First-principles data

N4 Sn3 [P31c, no. 159] / r2SCAN meta-GGA / theoretical energy band gap: 0.71 eV [measured: N4 Sn3 (γ, spinel, Fd-3m): band gap 1.55 eV]
Bi2 Cd1 S6 Sn1, 2D sheet / r2SCAN meta-GGA (remark: doubtful) / E$_{vac}$ − E$_{VBM}$: 6.59 eV
1T-PtSe$_{2}$ [P-3m1, no. 164] / DFT-LDA (remark: doubtful) / Fermi-surface average of v$_{F}$: 4.372 10⁵ m/s
Hf2 S6 Sn1, 2D sheet / DFT (PBEsol) / hole effective mass (harmonic mean over directions): 0.393 m₀
In1 O7 Sc1 Si2 [C2, no. 5], P = 3 GPa / HSE06 hybrid DFT / theoretical lowest direct bandgap: 5.585 eV
N3 Ta1 Ti1 Zr1 [P-3m1, no. 164], ordering with P-3m1 symmetry, 0% of pairs unlike / DFT (PBEsol) / E$_{form}$: -1.65 eV atom⁻¹
Cd3Zn2Se5 [R3m], +1.5% biaxial strain in the (11-20) plane / SevenNet-0 (machine-learned potential) / V/N: 27.8 Å3/atom
I2 Ni1, 2D sheet / DFT (PBEsol) (remark: not the ground state) / maximum spin magnetic moment on a single atom: 1.240 Bohr magnetons
Hf1 O4 Si1 [P-42$_{1}$m, no. 113] / DFT (PBE) / V/N: 10.3 Å3/atom [measured: Hf1 O4 Si1 (I41/amd): volume 10.73 Å³/atom (diffraction)]
PdCuNiSn [F-43m], on the lattice of AgCuNiSn / DFT (PBE) / theoretical energy band gap: 0.00 eV
Er1 Mn8 Si3 [C2/c, no. 15] / DFT (PBE) / V/N: 12.7 Å3/atom
Co2 Lu3 Sc1 [Fd-3m, no. 227] / DFT (PBE) / maximum spin magnetic moment on a single atom: 0.000 Bohr magnetons
C1 Hf1 N4 Ti4 [R3m, no. 160], uniaxial strain ε = -1% along [11-20] / DFT (PBE) / unit-cell edge length c: 37.45 Å / crystallographic density D$_{x}$: 7.186 g cm⁻³ / mean distance to the closest neighbouring atom: 2.143 Å / shortest Hf–neighbor distance in the first coordination shell: 2.228 Å / maximum distance from Hf to its first-shell neighbors: 2.257 Å / average Poisson strain: 0.232 %
Rb2Au2Zr2PN3 [Fmm2], on the lattice of Rb2Au2Ti2PN3 / DFT (PBEsol) / mean distance to the closest neighbouring atom: 2.186 Å / mean distance between the zirconium site and the 3 closest atoms: 2.015 Å
Hf3 O8 Ti1 [I-42m, no. 121], keeping the Hf$_{3}$ZrO$_{8}$ lattice / SevenNet-l3i5 (machine-learned potential) (remark: without LO-TO splitting) / ω$_{max}$(Γ): 702 cm^-1
Ge1 Hf2 O6 [Immm, no. 71] / DFT (PBE) / theoretical energy band gap: 0.80 eV
Sn1 Ta1 Te4, 2D sheet, biaxially strained in plane by +3% / DFT (PBEsol) / WF: 5.12 eV
CuS [P42/mmc], +0.8% uniaxial strain along [100] / DFT (PBEsol) / D(E) averaged from about 0.2 eV below to about 0.2 eV above E$_{F}$: 0.380 states/eV per atom / Fermi-surface average of v$_{F}$: 6.401 10⁵ m/s / strain energy E$_{s}$: 0.016 meV atom⁻¹
Ga4 Se3 Te1 [P3m1, no. 156], biaxial ε$_{∥}$ = -3%, (0001) plane / PBE0@PBE / theoretical energy band gap: 1.74 eV
SnZnTe2 [P-6m2] / rVV10 (remark: without LO-TO splitting) / ω$_{max}$(Γ): 205 cm^-1
Ga2 N3 Y1 [Cm, no. 8], P = 5 GPa / HSE06@PBE / theoretical energy band gap: 2.49 eV
Mo1 Nb1 S4 [P-6m2, no. 187], biaxial ε$_{∥}$ = +1%, (0001) plane / DFT-LDA / electronic density of states at the Fermi level N(E$_{F}$): 0.435 states/eV per atom / strain energy E$_{s}$: 2.838 meV atom⁻¹ / mean biaxial stress (tension positive): 2.648 GPa
Ir2NiCuAl8 [C222] / SevenNet-0 (machine-learned potential) / G$_{VRH}$: 12.12 GPa / aggregate Young's modulus Y (VRH): 34.99 GPa / Poisson's ratio (Voigt–Reuss–Hill average): 0.443 / polycrystalline longitudinal sound velocity: 4.278 km/s / shear sound speed (polycrystalline): 1.365 km/s / Debye characteristic temperature from elastic data: 186.1 K
Cr1 Li3 O4 Rb2 [Ibam, no. 72] / r2SCAN meta-GGA / net magnetic moment μ: 0.30 μB/atom